| Formula | Symmetry | System | Theory | Remark | Result | observed |
|---|---|---|---|---|---|---|
| AcCuOTe | P4/nmm | biaxial ε_∥ = -1%, (001) plane | GGA-PBEsol | - | volume 21 Å³ per atom | - |
| chalcopyrite CuGaTe2 | I-42d | under uniaxial strain of +0.75% in the [001] direction | GGA-PBEsol | without LO-TO splitting | top optical phonon 205 cm⁻¹ | - |
| HfPdIn2 | P4/mmm | - | r2SCAN+SOC | - | energy of formation -0.4 eV per atom | - |
| Rb2V2Br5Cl | Amm2 | - | HSE03 | not the ground state | net moment 0.6 μB per atom | - |
| TaSi2 | Cmcm | - | GGA-PBEsol | - | energy of formation -0.4 eV per atom | TaSi2 (hexagonal, P6222): formation enthalpy -119.3 kJ/mol |
| β-MgAgSb | P4/nmm | - | WC | - | volume 22 Å³ per atom | MgAgSb (I-4c2): volume 22.27 Å³/atom (diffraction) |
| KTlPdClBr3 | Pm | - | HSE | - | highest zone-centre vibration of the computed cell 300.4 cm⁻¹; energy of mixing from Tl2PdClBr3 and K2PdClBr3 in the Amm2 structure 0.662 meV/atom | - |
| β-BeO | - | +4.5% biaxial strain in (110), no Poisson relaxation | r2SCAN+D3(BJ) | - | lowest optical phonon at the zone centre (negative if imaginary) 205.1 cm⁻¹; mean electronic relative permittivity 2.902; long-wavelength refractive index (mean over directions) 1.704 | unstrained BeO (hexagonal, P63mc): refractive index 1.72 (at 589 nm); unstrained BeO (wurtzite, P63mc): electronic permittivity 3 |
| KCl2 | C2/m | - | PET-OMAD-S (machine-learned potential) | without LO-TO splitting | top optical phonon 380 cm⁻¹ | - |
| VN2S6 | R3 | biaxial ε_∥ = +0.75%, (0001) plane | r2SCAN+D3(BJ) | - | theoretical band gap 0.0 eV | - |
| KVOBr3Cl | P1 | biaxial ε_∥ = +1.5%, (001) plane | r²SCAN | - | lattice constant b 6.835 Å; lattice constant c 7.243 Å; density 3.281 g/cm³; mean distance to the nearest neighbour 2.279 Å; shortest distance from Br to its first shell of neighbours 2.430 Å; longest distance from Br to its first shell of neighbours 2.456 Å | - |
| Sc4ZrC4 | I4/m | - | SevenNet-0 (machine-learned potential) | - | shear modulus (Hill average) 68.09 GPa; Young's modulus (Hill average) 175.3 GPa; elastic constant C11 242.9 GPa; elastic constant C12 66.71 GPa; elastic constant C13 88.95 GPa; elastic constant C33 266.5 GPa | - |
| Ga2PAs | P3m1 | biaxial ε_∥ = -1%, (0001) plane | HSE | - | theoretical band gap 1.8 eV | unstrained Ga2PAs (alloy, F-43m): band gap 2.0 eV (300 K) |
| SrGe4Se5 | Immm | - | r²SCAN | - | energy of formation -0.5 eV per atom | - |
| MoRu3Co2 | P-6m2 | - | SevenNet-0 (machine-learned potential) | without LO-TO splitting | top optical phonon 319 cm⁻¹ | - |
| Fr6Te2SeS | P3 | - | GGA-PBEsol | - | theoretical smallest direct gap 1.526 eV | - |
| Cs2TlVSe4 | I-42m | -2.25% [110] uniaxial strain, lateral dimensions fixed | r2SCANh | - | theoretical smallest direct gap 2.518 eV; energy relative to the unstrained cell 1.292 meV/atom; uniaxial stress, positive in tension -0.517 GPa | - |
| TiS | Pnma | using the TiSe cell parameters | GGA-PBEsol | - | density of states within about 0.4 eV of the Fermi level 0.683 states/eV per atom; highest zone-centre vibration of the computed cell 321.4 cm⁻¹ | - |
| L21 FeCo2Ga | - | under uniaxial strain of -1.5% in the [111] direction | HSE | - | lowest optical phonon at the zone centre (negative if imaginary) 144.9 cm⁻¹ | - |
| TaB4 | P63/mmc | - | SCAN | doubtful: it includes the strain energy of another functional's geometry | energy of formation -0.2 eV per atom | - |
| CsGaH2 | Cmcm | - | GGA-PBEsol | - | mean electron mass 0.14 electron masses | - |
| Zn4InGaO7 | P63/mmc | biaxial ε_∥ = -3.6%, (11-20) plane | GGA-PBEsol | - | volume 11 Å³ per atom | - |
| NaSrBi | F-43m | - | PBEsol+D3 | - | energy of formation -0.7 eV per atom | - |
| SiBr2Cl | C2/m | - | BEEF-vdW | without LO-TO splitting | top optical phonon 564 cm⁻¹ | - |